{"compound": "SnGe₇Si₄", "space_group": "P3m1", "method": "WC", "volume [Å³/atom]": 23.2}
{"compound": "TaWRu₃Co₃", "space_group": "P4mm", "method": "TM", "volume [Å³/atom]": 13.0}
{"compound": "TiPdSi", "space_group": "F4̄3m", "method": "r2SCAN", "volume [Å³/atom]": 16.7}
{"compound": "Fe₃GaSi₂", "space_group": "P6/mmm", "system": "-0.8% biaxial strain parallel to (0001)", "method": "PBEsol", "volume [Å³/atom]": 12.9}
{"compound": "LiO", "space_group": "C2/m", "method": "PBEsol", "volume [Å³/atom]": 8.8, "measured": "LiO (P63/mmc): volume 8.37 Å³/atom (diffraction)"}
{"compound": "NbTaAl10", "space_group": "P312", "method": "r2SCAN", "volume [Å³/atom]": 16.0}
{"compound": "CsTlIn₂Br₄", "space_group": "P2/m", "method": "AM05", "volume [Å³/atom]": 39.4}
{"compound": "LuTaN₂", "space_group": "P6₃/mmc", "method": "TM", "volume [Å³/atom]": 11.5}
{"compound": "Ag₄Zn₂InGa", "space_group": "Cmmm", "method": "r2SCAN", "volume [Å³/atom]": 17.0}
{"compound": "Sn2Si5Ge", "space_group": "Pm", "method": "GFN1-xTB (tight binding)", "volume [Å³/atom]": 24.5}
{"compound": "LaRhSi₃", "space_group": "Fmm2", "method": "r²SCAN+rVV10", "volume [Å³/atom]": 17.9}
{"compound": "Cs₂AuCl", "space_group": "Fm3̄m", "method": "LDA", "volume [Å³/atom]": 32.7}
{"compound": "Pb₃Be₂S₅", "space_group": "R3̄m", "method": "PET-OMAD-S (machine-learned potential)", "volume [Å³/atom]": 19.4}
{"compound": "HfNbV₄", "space_group": "F4̄3m", "method": "PBEsol", "volume [Å³/atom]": 15.2}
{"compound": "ZrPt₂SSe₅", "space_group": "P3m1", "method": "rVV10", "volume [Å³/atom]": 22.8}
{"compound": "ZrVW4", "space_group": "F-43m", "method": "PET-OMAD-S (machine-learned potential)", "volume [Å³/atom]": 17.2}
{"compound": "In2Ga3N5", "space_group": "I-4m2", "system": "at 2 GPa", "method": "r²SCAN50+SOC", "volume [Å³/atom]": 12.4}
{"compound": "SnTiS₂Se₂", "space_group": "P3m1", "system": "under 6 GPa pressure", "method": "LDA", "volume [Å³/atom]": 19.4}
{"compound": "Ba₂Y₂O₅", "space_group": "C2/m", "system": "[100] axis strained uniaxially by -3%", "method": "r2SCAN", "volume [Å³/atom]": 17.2}
{"compound": "Ca4BiTe2Br", "space_group": "I4/mmm", "system": "at 0.5 GPa", "method": "HSE06", "volume [Å³/atom]": 32.0}
{"compound": "rhombohedral Bi", "space_group": "R3̄m", "system": "+0.8% biaxial strain parallel to (112̄0)", "method": "LDA", "volume [Å³/atom]": 34.1, "measured": "unstrained Bi (R-3m): volume 35.07 Å³/atom (78 K, diffraction)"}
{"compound": "CdP₂", "space_group": "I4₁22", "method": "PET-MAD-S 1.6 (machine-learned potential)", "volume [Å³/atom]": 22.6, "measured": "CdP2 (Pna21): volume 23.07 Å³/atom (diffraction)"}
{"compound": "Gd3ScO", "space_group": "Pm-3m", "system": "+2.4% biaxial strain in the (001) plane", "method": "PBEsol", "remark": "not the ground state", "volume [Å³/atom]": 23.1}
{"compound": "GaO", "space_group": "Imm2", "method": "PBEsol", "volume [Å³/atom]": 15.3}
{"compound": "Rh₃P₂", "space_group": "P4̄m2", "method": "BEEF-vdW", "volume [Å³/atom]": 14.2}
{"compound": "1T-ZrTe₂", "space_group": "P3̄m1", "system": "[11̄00] axis strained uniaxially by +4.5%", "method": "LDA", "volume [Å³/atom]": 28.9}
{"compound": "AlGa₂P₂Sb", "space_group": "Cm", "system": "+1% biaxial strain parallel to (100)", "method": "r2SCAN", "volume [Å³/atom]": 23.3}
{"compound": "Zn2Ga", "space_group": "P-3m1", "method": "r²SCAN-L", "volume [Å³/atom]": 15.8}
{"compound": "LiLaSe₂", "space_group": "R3̄m", "method": "SevenNet-l3i5 (machine-learned potential)", "volume [Å³/atom]": 26.2}
{"compound": "LiAgB₂S₄", "space_group": "I4̄", "method": "LAK", "volume [Å³/atom]": 16.0}
{"compound": "Rb₂AgAuSe₂", "space_group": "P6̄m2", "method": "r²SCAN+D3(BJ)", "volume [Å³/atom]": 28.7}
{"compound": "Mg₃ZnO₄", "space_group": "P3m1", "system": "-0.75% biaxial strain parallel to (0001)", "method": "PBEsol", "volume [Å³/atom]": 11.8}